First-principles data

crystal & space group & system & functional & remark & result & experimental value \\
\hline
BaCuP & #62 & - & r2SCAN meta-GGA & - & net magnetic moment 0.0 μB per atom & - \\
Ti4N5 & #12 & helium in an interstitial position & r2SCAN meta-GGA & - & change of the cell's net moment with one He atom added 0.00 μB & - \\
Rh2In2Sn & #164 & - & r2SCAN meta-GGA & - & density 9.62 g/cm³; energy above competing phases 10 meV/atom; cohesive energy 4.26 eV/atom; states at Fermi level 0.41 per eV per atom & - \\
V9Te8 & #156 & - & r2SCAN meta-GGA & - & bulk modulus 65 GPa & - \\
ScAlZr2N2 & #194 & - & r2SCAN meta-GGA & - & density 5.31 g/cm³; energy above competing phases 87 meV/atom; cohesive energy 6.26 eV/atom; states at Fermi level 0.45 per eV per atom & - \\
NaNbTe2 & #11 & - & r2SCAN+rVV10 & - & shear modulus 29 GPa; Young's modulus 72 GPa & - \\
Cd2Al6Te11 & P21 & - & derived from HSE06, and from the study of doping limits (r2SCAN+rVV10, against HSE06's band edges) & - & span between the two doping limits 0.16 eV & - \\
BeWO4 (beryllium tungstate) & #223 & - & r2SCAN meta-GGA & - & hole self-trapping energy 0.52 eV; depth of the self-trapped hole's level 1.31 eV & - \\
BiScO3 (bismuth scandate) & #62 & (010) surface & r2SCAN meta-GGA & may be polar & surface energy 1.4 J/m² & - \\
MgZnBe2Se4 & #31 & - & r2SCAN meta-GGA & - & volume 21 Å³ per atom & - \\
VO(AsO4) (vanadyl arsenate) & #62 & - & r2SCAN+rVV10 & - & electron self-trapping energy 0.49 eV; depth of the self-trapped electron's level 1.14 eV; self-trapping energy of an electron on a metal or metalloid 0.49 eV & - \\
Ni2B & Fm-3m & (111) surface, no spin & r2SCAN meta-GGA & - & work function 4.6 eV & - \\
MgCdBe2S4 & #4 & - & HSE06 hybrid DFT & - & calculated band gap 4.2 eV & - \\
Pt8PTe7 & R3m & - & r2SCAN meta-GGA & - & states at Fermi level 0.47 per eV per atom & - \\
Ag7Te4 & #1 & - & r2SCAN+rVV10 & - & volume 23 Å³ per atom & Ag7Te4 (P6/mmm): volume = 24.29 Å³/atom (diffraction) \\
LiCdAlF6 & P6322 & ion: Mn2+ & r2SCAN+U, scaled to measurement & - & energy of Mn²⁺'s emission from r2SCAN+U 2.44 eV & - \\